DFT results

We ran r²SCAN on tetragonal Li2Na2SSe [P4mm, No. 99] and found that its atomic volume is 19 Å³/atom.
When rhombohedral Zn3FeZr2 [R-3m, No. 166] is calculated with optB86b-vdW (remark: doubtful: it includes the strain energy of another functional's geometry), the ΔH_f is -0.2 eV atom⁻¹.
When tetragonal Ti5Rh4Ru [P4/mmm, No. 123] is calculated with GGA-PBEsol, the atomic volume is 14 Å³/atom.
When monoclinic LuLaSi2O7 [C2, No. 5] is calculated with GGA-PBEsol, the atomic volume is 13 Å³/atom.
When rhombohedral Ga2Tl2Se3Te [R3m, No. 160] (+2.4% (0001) biaxial strain) is calculated with r2SCAN+D3(BJ), the lattice parameter along the a axis is 4.117 Å, the c-axis length is 48.91 Å, the density is 6.334 g/cm3, the average nearest-neighbor distance ⟨d_NN⟩ is 2.623 Å, the shortest Tl–X distance (X in the first shell) is 2.713 Å and the distance from Tl to its farthest first-shell neighbor is 2.841 Å.
We ran GGA-PBEsol on rhombohedral GaInAg2O4 [R-3m, No. 166] (superlattice period 1 + 1) and found that its atomic volume is 13 Å³/atom.
When tetragonal GaHgZnKSe4 [I-4, No. 82] is calculated with HSE, the computed band gap is 1.1 eV.
When YSn3As4 [Pm-3m] is calculated with LDA, the arithmetic mean of the Voigt and Reuss shear moduli is 40.40 GPa, the Hill Young's modulus E_H is 103.6 GPa, the max. Γ phonon freq. (computed cell) is 207.9 1/cm, the mixing enthalpy with respect to Fm-3m SnAs and Fm-3m YAs is 77.62 meV per atom, the isotropic Poisson ratio (VRH) is 0.282 and the longitudinal sound speed in the polycrystalline material is 4.463 km/s.
When cubic SrCl2 (+2.4% (111) biaxial strain) is calculated with G0W0+BSE, the lowest optically allowed excitonic transition energy is 7.163 eV and the refractive index at λ = 589 nm from the Bethe–Salpeter equation is 1.780. Measurements on unstrained SrCl2 (Fm-3m) find a refractive index of 1.6.
When cubic CdMn3N [Pm-3m, No. 221] (in the Mn3ZnN lattice) is calculated with r²SCAN, the net spin moment is 2.0 Bohr magnetons per atom.
We ran MACE-MPA-0 (machine-learned potential) on tetragonal Al2CuW [I4/mmm, No. 139] and found that its elastic stiffness coefficient c11 is 192.8 GPa, its elastic stiffness coefficient c12 is 198.4 GPa, its elastic stiffness coefficient c13 is 111.2 GPa, its elastic stiffness coefficient c33 is 300.8 GPa and its elastic stiffness coefficient c44 is 68.24 GPa.
We ran vdW-DF-cx on AuPSeS [P1] (remark: doubtful: it includes the strain energy of another functional's geometry) and found that its mixing enthalpy with respect to Pm AuPS2 and Pm AuPSe2 is 1.344 meV per atom.
We ran r²SCAN on monoclinic PdRb2AsP [P2_1/m, No. 11] (+2.4% (001) biaxial strain) and found that its lowest Γ-point phonon frequency excluding acoustic modes (imaginary reported as negative) is 35.84 1/cm, its relative permittivity ε_r (electronic contribution, averaged over directions) is 6.460 and its static refractive index n(0) averaged over directions is 2.542.
When Sn3SSe5 [P3m1] is calculated with HSE06+D3(BJ), the computed band gap is 1.3 eV. In the lab, Sn3SSe5 (alloy, P-3m1) shows an optical gap of 1.41 eV (300 K, piezoreflectance).
We ran r²SCAN on monoclinic CGe2Pb2Si3 [C2, No. 5] and found that its ΔH_f is 0.4 eV atom⁻¹.
When ZrSn2S3Se3 [R3] is calculated with r²SCAN, the computed band gap is 0.7 eV.
When tetragonal HgNa2S2 [I4/mmm, No. 139] (in the Na2HgSe2 lattice) is calculated with r²SCAN, the ε(0) is 9.
When monoclinic SnPb2CdTe4 [P2/m, No. 10] is calculated with HSE, the computed band gap is 0.0 eV.
We ran r²SCAN on 10H-SiC [P3m1, No. 156] (+1% (10-10) biaxial strain) and found that its computed band gap is 2.2 eV. In the lab, unstrained SiC (4H) shows a band gap of 3.2 eV (approximate value).
When Ca4TaNbN6 [C2] is calculated with r²SCAN, the mean Ca-site bond distance (CN = 5) is 2.412 Å.
When cubic RhAsSe [P2_13, No. 198] is calculated with GGA-PBEsol, the atomic volume is 17 Å³/atom.
We ran r²SCAN on tetragonal ZnSr4 [I4/mmm, No. 139] and found that its bulk modulus B_0 is 16 GPa.
We ran PET-OMat-S (machine-learned potential) on Co3NiGa4Ge4 [I-42m] (remark: not the ground state) and found that its transverse acoustic velocity v_T in polycrystalline form is 2.707 km/s and its Debye temperature Θ_D from the average sound velocity is 367.2 K.
We ran r²SCAN on LiNbO3-type TiZnO3 [R3c, No. 161] (-1.5% (0001) biaxial strain) and found that its ε(0) is 30. Experimentally, unstrained TiZnO3 (R-3) has a static permittivity of 20 (at 1 MHz).